Computed values

Formula & Theory & Average volume per atom [Å³ per atom] & experiment \\
\hline
cubic germanium(II) selenide & rev-vdW-DF2 & 22.4 & GeSe (Pnma): volume 22.91 Å³/atom (diffraction) \\